Calculated properties

We ran r2SCAN on CsCl-type HgLi and found that its average volume per atom is 18.1 Å³/atom. In experiments on HgLi (Pm-3m), the volume is 17.76 Å³/atom (diffraction).
We ran SevenNet-l3i5+D3(BJ) (machine-learned potential) on Al$_{4}$TeSe$_{2}$S (P3m1, No. 156) and found that its average volume per atom is 26.0 Å³/atom.
When MoTiS$_{3}$Te (P3m1, No. 156) is calculated with LDA, the average volume per atom is 18.9 Å³/atom.
When NbSnLaKO$_{6}$ (F$\bar{4}$3m, No. 216) (at 2.5 GPa) is calculated with PBEsol, the average volume per atom is 13.0 Å³/atom.
We ran MACE-MPA-0 (machine-learned potential) on kesterite-type ZnCu$_{2}$GeTe$_{4}$ (biaxially strained by -0.8% in the (001) plane) and found that its average volume per atom is 28.2 Å³/atom.
We ran rVV10 on A15 V$_{3}$Sb and found that its average volume per atom is 15.2 Å³/atom. Measurements on V3Sb (Pm-3n) find a volume of 15.07 Å³/atom (diffraction).
We ran PBE on intermetallic SrIr$_{2}$ (Fd$\bar{3}$m, No. 227) and found that its average volume per atom is 19.4 Å³/atom.
When In$_{2}$GaAlO$_{6}$ (indium gallium aluminum oxide) (P$\bar{6}$m2, No. 187) is calculated with MACE-MPA-0+D3(BJ) (machine-learned potential), the average volume per atom is 11.4 Å³/atom.
When Mg2HgTe3 (Imm2) is calculated with PET-OMat-S (machine-learned potential), the average volume per atom is 35.3 Å³/atom.
We ran PET-OMAD-S (machine-learned potential) on La$_{2}$ReO$_{5}$ (lanthanum rhenium oxide) (I4/m, No. 87) (-0.5% uniaxial strain parallel to [110]) and found that its average volume per atom is 15.1 Å³/atom.
When Ni2PAs (Amm2) (-1.5% biaxial strain in the (001) plane) is calculated with PBEsol, the average volume per atom is 12.8 Å³/atom.
When NaP$_{2}$BiSe$_{6}$ (P2$_{1}$, No. 4) is calculated with PBE, the average volume per atom is 26.8 Å³/atom.
We ran SevenNet-l3i5 (machine-learned potential) on SnGeSi$_{2}$Se$_{8}$ (Imm2, No. 44) and found that its average volume per atom is 24.2 Å³/atom.
We ran PBE on LaSbTi$_{2}$O$_{6}$ (R3, No. 146) and found that its average volume per atom is 12.9 Å³/atom.
When B2 CsI (at 4.5 GPa) is calculated with PBEsol+D3(BJ), the average volume per atom is 35.7 Å³/atom. When CsI (Pm-3m) at ambient pressure is measured, the volume is 47.62 Å³/atom (diffraction).
When PdNiSi$_{2}$ (palladium nickel silicide) (Pmn2$_{1}$, No. 31) (biaxially strained by -1.2% in the (010) plane) is calculated with PET-OMAD-S (machine-learned potential), the average volume per atom is 13.1 Å³/atom.
We ran PET-MAD-S 1.6 (machine-learned potential) on HfTi$_{3}$N$_{4}$ (hafnium titanium nitride) (R$\bar{3}$m, No. 166) (+1% uniaxial strain parallel to [0001]) and found that its average volume per atom is 10.1 Å³/atom.
When GaAlP2 (P3m1) (P3m1 order with 50% unlike pairs) is calculated with PET-OMat-S (machine-learned potential), the average volume per atom is 20.9 Å³/atom.
When intermetallic W$_{7}$Mo (P$\bar{4}$m2, No. 115) (-0.8% uniaxial strain parallel to [001]) is calculated with PET-OMAD-S (machine-learned potential), the average volume per atom is 15.8 Å³/atom.
We ran LDA on intermetallic NiPtAu$_{2}$ (P$\bar{6}$m2, No. 187) and found that its average volume per atom is 14.7 Å³/atom.
When PbSbAsO$_{6}$ (P$\bar{3}$1c, No. 163) (biaxially strained by -2.4% in the (0001) plane) is calculated with MACE-MPA-0 (machine-learned potential), the average volume per atom is 13.9 Å³/atom.
When Hf$_{3}$GeO$_{8}$ (P$\bar{4}$m2, No. 115) is calculated with MACE-MPA-0 (machine-learned potential), the average volume per atom is 11.1 Å³/atom.
When Hf$_{2}$TiS$_{6}$ (hafnium titanium sulfide) (P$\bar{3}$m1, No. 164) (biaxially strained by +0.8% in the (0001) plane) is calculated with PBE+D3(BJ), the average volume per atom is 20.7 Å³/atom.
When La$_{2}$AlGaO$_{6}$ (lanthanum aluminum gallium oxide) (R$\bar{3}$, No. 148) (at 15 GPa) is calculated with PBE, the average volume per atom is 10.8 Å³/atom.